DFT results

Compound; Symmetry; System; Method; Remark; Result; experiment
rhombohedral hafnium oxide (Hf8O13); R-3; -1.6% biaxial strain in the (10-10) plane; DFT (PBE); doubtful; average electron effective mass 0.58 mₑ; -
monoclinic AlB3N2P2; Cm; -; DFT-LDA; doubtful: it includes the strain energy of another functional's geometry; enthalpy of formation -0.6 eV atom⁻¹; -
monoclinic scandium tantalum oxide (ScTaO4); P2_1; -; DFT (PBEsol); -; average electron effective mass 1.93 mₑ; -
ThRu2Ge2; I4/mmm; -; r2SCAN meta-GGA; -; enthalpy of formation -0.7 eV atom⁻¹; -
trigonal ordered Cd0.5Zn0.5Se; P3m1; +1% biaxial strain in the (0001) plane; GW (G0W0@PBE); -; calculated Eg^dir 1.583 eV; unstrained Cd0.5Zn0.5Se (alloy, F-43m): band gap = 2.1 eV (experimental value quoted from Adachi's 2009 compilation)
AgBP2S6; -; isolated sheet, +1.5% biaxial strain in its plane; DFT (PBE); -; lowest zone-center optical phonon frequency (negative if imaginary) 33.75 1/cm; -
rhombohedral lanthanum platinum silicide (LaPt2Si); R-3m; -; SCAN; doubtful: it includes the strain energy of another functional's geometry; enthalpy of formation -1.2 eV atom⁻¹; -
rhombohedral Ge3N2; R3m; -; r²SCAN+rVV10; -; volume 14 Å³/atom; -
orthorhombic Hf2NbCN2; Imm2; -; PET-MAD-S 1.6 (machine-learned potential); -; volume 12 Å³/atom; -
Ni2GeSi; Pmc21; -3% biaxial strain in the (001) plane; PBE+rVV10L; -; volume 13 Å³/atom; -
tetragonal intermetallic YCu4Al8; I4/mmm; +1% biaxial strain in the (100) plane; DFT (PBE); doubtful; mean biaxial stress (tension positive) 1.997 GPa; -
Sr2CaMoO6; Fm-3m; at 4 GPa; CHGNet 0.3.0 (machine-learned potential); -; volume 14 Å³/atom; Sr2CaMoO6 (P21/c) at ambient pressure: volume = 13.79 Å³/atom (diffraction)